Computed values

Calculations on CNTi4 (P2/c) with PBE yield a calculated band-gap energy of 0.0 eV.
With LDA, we obtain for La2O3 (P6/mmm) (+2% biaxial strain in the (0001) plane) a calculated band-gap energy of 1.4 eV. Experiment gives unstrained La2O3 (P-3m1) a band gap of 5.4 eV (single crystal, optical absorption edge).
With HSE06, we obtain for SrCaTiSnO6 (Pmmm) a calculated band-gap energy of 4.5 eV.
With PBE, we obtain for 2H-carborundum (P63mc) (started as wurtzite) a calculated band-gap energy of 2.3 eV. As measured, SiC (P63mc) has a band gap of 3.3 eV (2H, indirect).